{"formula": "C6Br4O6Ru2", "sg": "C2/m", "xc": "r2SCAN+D3(BJ)", "computed direct gap Eg,dir [eV]": 2.622}
{"formula": "monoclinic Ba2CaMgCd2N2As2", "sg": "Cm", "xc": "HSE06", "mean atomic volume [Å3/atom]": 22}
{"formula": "C2H9N4Se4P", "sg": "Cc", "xc": "mBEEF", "remark": "doubtful: it includes the strain energy of another functional's geometry", "ΔHf [eV atom⁻¹]": -0.1}
{"formula": "monoclinic C9H3Cl2NO2S", "sg": "C2/c", "xc": "HSE06+D3(BJ)", "ΔHf [eV atom⁻¹]": -0.1}
{"formula": "cubic perovskite BaNbO3", "sg": "Pm-3m", "case": "(110)-plane biaxial strain: +1%", "xc": "PET-OMAD-S (machine-learned potential)", "mean atomic volume [Å3/atom]": 14, "experimental value": "unstrained BaNbO3 (Pm-3m): volume = 13.18 Å³/atom (diffraction)"}
{"formula": "tetragonal Sc3Cd2In", "sg": "P4/mmm", "case": "+2.4% equibiaxial strain in (100), other strain components zero", "xc": "PBEsol", "average DOS within approximately ±0.2 eV of the Fermi level [states/eV per atom]": 1.009, "energy difference ΔE with respect to the unstrained lattice [meV atom⁻¹]": 10.60, "mean in-plane stress σ∥ (positive = tensile) [GPa]": 3.397}
{"formula": "trigonal Cd2HgSSe2", "sg": "P-3m1", "xc": "HSE06", "remark": "doubtful: it includes the strain energy of another functional's geometry", "ΔHf [eV atom⁻¹]": -0.4}
{"formula": "orthorhombic ordered Rb0.5Na2.5As", "sg": "Immm", "case": "+1% equibiaxial strain in (010), other strain components zero", "xc": "r2SCAN", "energy difference ΔE with respect to the unstrained lattice [meV atom⁻¹]": 0.658, "mean in-plane stress σ∥ (positive = tensile) [GPa]": 0.381}
{"formula": "tetragonal CuBiS2", "sg": "I-42d", "xc": "LDA", "remark": "doubtful: it includes the strain energy of another functional's geometry", "ΔHf [eV atom⁻¹]": -0.2, "experimental value": "CuBiS2 (Pnma): formation enthalpy = -0.3581 eV/atom (298 K, EMF)"}
{"formula": "monoclinic Ag2Sb2MnSe6", "sg": "C2/m", "xc": "r2SCAN", "average Se-site bond length (first coordination sphere) [angstrom]": 2.776}
{"formula": "PdPtSi2", "sg": "P4mm", "case": "-0.5% uniaxial strain along [100]", "xc": "PBEsol", "average DOS within approximately ±0.2 eV of the Fermi level [states/eV per atom]": 0.188, "average vF [10⁵ m/s]": 7.376, "energy difference ΔE with respect to the unstrained lattice [meV atom⁻¹]": 0.119, "uniaxial stress (tension positive) [GPa]": -0.518}
{"formula": "C6H6IP", "sg": "P21/m", "xc": "r2SCAN+D3(BJ)", "hole conductivity effective mass (directional harmonic mean) [m₀]": 2.951}
{"formula": "monoclinic ordered Mg0.5Zn0.5SnP2O8", "sg": "C2/m", "case": "(001)-plane biaxial strain: +3%", "xc": "r2SCAN", "mean atomic volume [Å3/atom]": 12}
{"formula": "hexagonal MgZr4InC2", "sg": "P-6m2", "xc": "vdW-DF-cx", "average DOS within approximately ±0.2 eV of the Fermi level [states/eV per atom]": 0.615}
{"formula": "monoclinic ordered Sn0.5Ge0.5Se0.25Te0.75", "sg": "Pm", "case": "[010] axis strained uniaxially by -0.8%", "xc": "r2SCAN+rVV10", "energy difference ΔE with respect to the unstrained lattice [meV atom⁻¹]": 0.265, "uniaxial stress (tension positive) [GPa]": -0.360}
{"formula": "orthorhombic TaRh5", "sg": "Cmmm", "case": "+1% equibiaxial strain in (010), other strain components zero", "xc": "HSE06", "average DOS within approximately ±0.2 eV of the Fermi level [states/eV per atom]": 0.499, "energy difference ΔE with respect to the unstrained lattice [meV atom⁻¹]": 5.519, "mean in-plane stress σ∥ (positive = tensile) [GPa]": 6.099}